We ran DFT-HSE06 on tetragonal BaSr₄Ti₅O₁₅ (P4/mmm) and found that its calculated electronic band gap is 3.32 eV. As measured, Ba0.2Sr0.8TiO3 (alloy, Pm-3m) has a smallest direct gap of 3.63 eV (film, optical transmission).

When monoclinic Cu₂ZnGeTe₃Se (Cm) is calculated with HSE06+D3, the net magnetization is 0.00 Bohr magnetons per atom.